Calculated properties

Cu₂Gd₄O(112) (I4/mmm); DFT (r2SCAN); surface energy: 1.0 J m⁻²
Bi₆CsN₆Zr₉ (P31m); DFT (r2SCAN); weighted surface energy of the Wulff shape: 0.39 J m⁻²; largest {hkl} Wulff area fraction: 56 %; flatness of the Wulff construction: 2.61; elongation ratio of the Wulff shape: 1; sphericity of the equilibrium crystal shape: 0.74; 5 nm particle formation energy: -1.103 eV atom⁻¹
Ba₂Br₂O₂Sr (Pbam); a learned potential, on a structure that the potential relaxed and DFT didn't; mean atomic volume of the structure optimised with a machine-learned potential and not with DFT: 27.19 Å3/atom; MLFF formation energy E_form of the MLFF-optimised structure without DFT re-optimisation: -2.664 eV atom⁻¹; MLP-predicted formation energy with respect to competing phases for a structure relaxed by the MLP only, without DFT: 195 meV atom⁻¹
C₄Ti₃W (P6₃/mmc), dilute-limit Cu incorporation; DFT (r2SCAN); E_sol(Cu): 3.59 eV; solution energy of Cu referenced to its chemical potential at saturation: 3.59 eV; Cu impurity relaxation volume Ω_rel: 8.9 Å^3; excess of the dissolution enthalpy at saturation over its element-referenced value: 0.00 eV
Fe2VSi (P42/mmc); DFT (r2SCAN); cell volume per atom: 12 Å3/atom [lab value: Fe2VSi (Fm-3m): volume 11.15 Å³/atom (diffraction)]
PtTa₄Zn₂(101̄1) (P6/mmm); DFT (r2SCAN); surface energy: 2.5 J m⁻²
HMgP (Pnma); hybrid DFT (HSE06); calculated smallest valence-to-conduction band separation at the same k-point: 2.81 eV; ρ: 1.72 g cm⁻³
KO₂₄Si₈V₆ (C2/m); DFT (r2SCAN); enthalpy of formation: -2.8 eV atom⁻¹
CuGa₈Li₇S₁₆ (P4̄); r2SCAN+rVV10; cell volume per atom: 19 Å3/atom
K₂Ni₂O₇Si₂(202̄1) (P3̄1m); DFT (r2SCAN); surface energy: 0.7 J m⁻²
CoNbRu (P6₃/mmc); DFT (r2SCAN); bulk modulus B0: 249 GPa
C₆Sc₆U (R3̄); DFT (r2SCAN); rigidity modulus: 60 GPa; Young's modulus (Y): 156 GPa